Calculated properties

## NbCrC (space group P3m1)
r²SCAN results
computed energy band gap: 0.00 eV

## wurtzite CdS (space group P63mc), -0.8% uniaxial deformation along [11-20]
GGA-PBEsol results
volume per atom: 24.8 Å^3/atom
measured: unstrained CdS (P63mc): volume = 25.12 Å³/atom (diffraction)

## orthorhombic Fe5NiSnGe (space group Amm2)
GGA-PBEsol results
magnetic moment per atom: 1.44 μB per atom

## alpha-NaVO3 (space group C2/c), +1% biaxial strain in the (100) plane
HSE results
computed energy band gap: 4.81 eV
measured: unstrained NaVO3 (C2/c): band gap = 3.1 eV (powder, 295 K, diffuse reflectance)

## orthorhombic PbZrO3 (space group Amm2)
vdW-DF-cx results
volume per atom: 14.6 Å^3/atom
measured: volume = 14.36 Å³/atom (diffraction)

## hexagonal VB2
GGA-PBE results
volume per atom: 7.9 Å^3/atom
measured: volume = 7.93 Å³/atom (295 K, diffraction)

## triclinic MgTiS3 (space group P1)
MACE-MPA-0 (machine-learned potential) results
bulk modulus: 37 GPa

## tetragonal CsKSn2Br6 (space group P4/mmm)
SevenNet-l3i5 (machine-learned potential) results
remark: without LO-TO splitting
highest Γ-point phonon frequency: 147 cm⁻¹

## monoclinic Pb2TeO5 (space group C2/m)
PW91 results
computed lowest direct bandgap: 1.757 eV

## CdZnSSe (space group P3m1), at 4 GPa
GGA-PBEsol results
computed lowest direct bandgap: 0.670 eV
measured: Cd0.5Zn0.5S0.5Se0.5 (wurtzite, P63mc): band gap = 2.45 eV (film, 300 K, optical transmission)

## rhombohedral Y2ScGaN4 (space group R3m)
PET-OMat-S+D3(BJ) (machine-learned potential) results
volume per atom: 12.3 Å^3/atom

## rhombohedral KYF4 (space group R-3m), -3.6% uniaxial deformation along [11-20]
PBE0@PBE results
computed lowest direct bandgap: 10.27 eV